Simulation summary

r2SCAN+D4 predicts that TiMo5 (space group C2/m, #12) has a formation energy per atom of -0.12 eV/atom.
Boltzmann equation in the hybrid HSE06 gives alpha-lithium aluminum hexahydride (temperature: 300) a HSE06-BTE ⟨κl⟩ at 300 K of 6.13 W/(m K), a LTC in the most thermally resistive direction at 300 K from the phonon Boltzmann equation at the HSE06 level of 6.09 W/(m K), a ratio of maximum to minimum directional lattice thermal conductivity at 300 K from the Boltzmann transport equation with HSE06 of 1.02, a mean relative phonon linewidth at 300 K (BTE, HSE06) of 6.22 % and a wave-like tunneling fraction of κL at 300 K from the Boltzmann transport equation with HSE06 of 11.37 %.
r2SCAN+U with independent particles and HSE06's gap, at 589 nm gives inverse spinel nickel ferrite (space group Imma, #74) (gap: HSE06, wavelength: 589, thickness: 500) a real part of the refractive index at 589 nm (provided the direct gap exceeds the photon energy) of 2.39 and a Δn at 589 nm (for hν < direct Eg) of 0.095.
r2SCAN+rVV10 gives Ag3AsS4 (space group Pmn21) an average volume per atom of 21.8 A^3/atom. As measured, it has a volume of 22.33 Å³/atom (diffraction).